CuO₆Sr₂W (Fm3̄m) by MS2 → density of electronic states g(E) within roughly 0.2 eV on either side of the Fermi level 0.204 states/eV per atom, spin polarisation near the Fermi level -100 %, largest on-site spin moment 0.701 μB [experiment: CuO6Sr2W (I4/m): ordered moment = 0.57 μB (for Cu, at 3 K, by neutron diffraction, on a powder)]
RhCuAl2 (P4mm), -1% biaxial strain in the (001) plane by BLYP → density of electronic states g(E) within roughly 0.2 eV on either side of the Fermi level 0.445 states/eV per atom, average Fermi velocity 4.916 10⁵ m/s, strain energy Es 1.740 meV atom⁻¹, mean biaxial stress (tension positive) -1.811 GPa
nickeline (NiAs) (P63/mmc) by DFT-PBE → density of electronic states g(E) within roughly 0.2 eV on either side of the Fermi level 0.594 states/eV per atom, average Fermi velocity 5.317 10⁵ m/s
CaCu5-type Co₅Y, (0001) plane strained biaxially by -1% by vdW-DF-C09 → density of electronic states g(E) within roughly 0.2 eV on either side of the Fermi level 1.635 states/eV per atom, spin polarisation near the Fermi level -67.70 %, largest on-site spin moment 1.349 μB [experiment: unstrained Co5Y (P6/mmm): ordered moment = 1.72 μB (for Co, polarized neutron diffraction)]
Mg₃Y (Fm3̄m), under 3 GPa by LDA (VWN) → density of electronic states g(E) within roughly 0.2 eV on either side of the Fermi level 0.455 states/eV per atom, average Fermi velocity 6.359 10⁵ m/s
CoNi₃ (P6₃/mmc) by DFT-PBEsol → density of electronic states g(E) within roughly 0.2 eV on either side of the Fermi level 1.535 states/eV per atom, spin polarisation near the Fermi level -78.82 %, largest on-site spin moment 1.712 μB, energy per atom referenced to the Cmmm structure 10.82 meV atom⁻¹ [experiment: CoNi3 (Fm-3m): ordered moment = 1.9 μB (for Co, neutron diffraction)]
GeHfRh (P6̄2m), +2% biaxial strain parallel to (0001), zero out-of-plane strain by DFT-PBEsol → density of electronic states g(E) within roughly 0.2 eV on either side of the Fermi level 0.724 states/eV per atom, mean biaxial stress (tension positive) 7.514 GPa
CuN₂RbSc (P4̄m2), applied [100]–[001] shear of +3.6% by PW91 → density of electronic states g(E) within roughly 0.2 eV on either side of the Fermi level 0.699 states/eV per atom, largest on-site spin moment 0.000 μB